{"formula": "Sn2PbSrO6", "sg": "I-42m", "xc": "LAK", "theoretical smallest valence-to-conduction band gap at the same k-point [eV]": 2.773}
{"formula": "CaIrO3-type alumina", "sg": "Cmcm", "case": "at 4.5 GPa", "xc": "HSE06", "theoretical smallest valence-to-conduction band gap at the same k-point [eV]": 6.755, "lab value": "Al2O3 (sapphire, R-3c) at ambient pressure: band gap = 9.0 eV (300 K)"}
{"formula": "lead metastannate", "sg": "R-3", "xc": "TM", "theoretical bandgap energy [eV]": 3.16, "lab value": "PbSnO3 (Fd-3m): band gap = 2.8 eV (powder, UV-vis diffuse reflectance)"}
{"formula": "Ni3W", "sg": "P63/mmc", "case": "+3.6% biaxial strain in the (11-20) plane, other dimensions held", "xc": "r2SCAN", "density of electronic states g(E) within roughly 0.2 eV on either side of the Fermi level [states/eV per atom]": 0.873, "E_strain [meV/atom]": 49.65, "average in-plane stress (tensile positive) [GPa]": 17.77}
{"formula": "indium monosulfide", "sg": "P63/mmc", "case": "at 8 GPa", "xc": "LDA", "conduction-band effective mass [m0]": 0.38, "lab value": "InS (orthorhombic, Pnnm) at ambient pressure: electron mass = 0.4 m_e"}
{"formula": "H6VO3F3", "sg": "R3m", "xc": "HSE03", "theoretical bandgap energy [eV]": 3.39}
{"formula": "BaSiBi2", "sg": "Cmcm", "xc": "LDA", "volume per atom [A^3/atom]": 29.7}
{"formula": "GaZr2B", "sg": "R-3m", "xc": "HSE06", "bulk modulus K [GPa]": 109}
{"formula": "Ir3Ru2NiBa3As6", "sg": "F222", "case": "+1.2% biaxial strain in the (100) plane", "xc": "r2SCAN", "maximum first-shell Ir–neighbour separation r_max [angstrom]": 2.441, "εzz (z normal to the (100) plane) [%]": -0.792}
{"formula": "C18H8N4Te2", "sg": "C2/m", "case": "+2% biaxial strain in the (001) plane", "xc": "r2SCAN+D3(BJ)", "volume per atom [A^3/atom]": 11.2}
{"formula": "Ni7AuIn4", "sg": "P-6m2", "xc": "SCAN", "remark": "doubtful: the cell isn't fully relaxed", "theoretical bandgap energy [eV]": 0.00}
{"formula": "Ca4PBiS", "sg": "I4mm", "case": "at 1 GPa", "xc": "PBEsol", "theoretical smallest valence-to-conduction band gap at the same k-point [eV]": 0.856}
{"formula": "Rh3CaGe2", "sg": "P6/mmm", "case": "-3% uniaxial strain along [0001]", "xc": "HISS", "remark": "doubtful", "E_strain [meV/atom]": 9.867}
{"formula": "Sn4S3Te", "sg": "Amm2", "case": "+1.6% biaxial strain in the (100) plane", "xc": "r2SCAN", "maximum first-shell S–neighbour separation r_max [angstrom]": 3.388}
{"formula": "barium orthovanadate", "sg": "R-3m", "case": "+1% uniaxial strain along [1-100]", "xc": "HSE06", "theoretical bandgap energy [eV]": 5.32, "lab value": "unstrained Ba3V2O8 (R-3m): band gap = 3.8 eV (powder, diffuse reflectance)"}
{"formula": "Ta2BaS6", "sg": "C2/m", "xc": "PET-OMat-S (machine-learned potential)", "lowest zone-center optical phonon frequency (negative if imaginary) [1/cm]": 31.82}
{"formula": "half-Heusler CoVGe", "xc": "rMS-RPBEl", "formation enthalpy [eV atom⁻¹]": -0.44}
{"formula": "C2N2S", "sg": "Pbca", "xc": "N12", "conduction-band effective mass [m0]": 1.72}
{"formula": "Ge3Sn8C", "sg": "P3m1", "case": "+3% biaxial strain in the (0001) plane", "xc": "WC", "density of electronic states g(E) within roughly 0.4 eV on either side of the Fermi level [states/eV per atom]": 0.197}
{"formula": "UPb2", "sg": "Cmmm", "xc": "LDA", "magnetic moment [μB/atom]": 0.85}
{"formula": "Al6NP3As2", "sg": "Pm", "xc": "Hartree-Fock", "theoretical smallest valence-to-conduction band gap at the same k-point [eV]": 6.396}
{"formula": "KTaO3", "sg": "Pm-3m", "xc": "PBEsol", "conduction-band effective mass [m0]": 0.39, "lab value": "electron mass = 0.5 m_e (density-of-states, degenerate n-type, Schottky barrier tunnelling)"}
{"formula": "Ag10AuPt", "sg": "Cm", "case": "+1.6% uniaxial strain along [010]", "xc": "LDA", "theoretical bandgap energy [eV]": 0.00}
{"formula": "In6Rh4Ti3Sc3", "sg": "Amm2", "xc": "GAM", "formation enthalpy [eV atom⁻¹]": -0.43}